First-principles data

DFT (r2SCAN) predicts that InCaF₆ in No. 225 (biaxial ε∥ = -3%, (001) plane) (remark: doubtful: the average over energy may be far from the value at the Fermi level itself, and can even change the other way) has a near-Fermi-level density of states (DOS, window half-width ≈ 0.2 eV) of 1.796 states/eV per atom.
hybrid DFT (HSE06) gives scrutinyite-type SnO₂ a calculated bandgap of 3.08 eV. Measurements on SnO2 (Pbcn) find a band gap of 3.74 eV (film, optical transmission).
TASK predicts that Ga₃InCo₄La₂ in No. 115 (+1% [001] uniaxial strain) has a near-Fermi-level density of states (DOS, window half-width ≈ 0.2 eV) of 0.560 states/eV per atom.
MACE-MPA-0 (machine-learned potential) gives Ni₂CrTe₄ in No. 12 a lowest zone-center optical phonon frequency (negative if imaginary) of 58.82 cm-1.
DFT (r2SCAN) gives Al₇Mo₆ in No. 166 an atomic volume of 14.8 A^3/atom.
DFT (r2SCAN) predicts that Cu₃LaP₂ in No. 164 has a near-Fermi-level density of states (DOS, window half-width ≈ 0.2 eV) of 0.070 states/eV per atom.
DFT (r2SCAN) gives AlWTi₂ in No. 123 a formation energy of -0.30 eV atom⁻¹.
DFT (PBEsol) gives Cd₃SnSeTe₃ in No. 38 a near-Fermi-level density of states (DOS, window half-width ≈ 0.2 eV) of 0.130 states/eV per atom.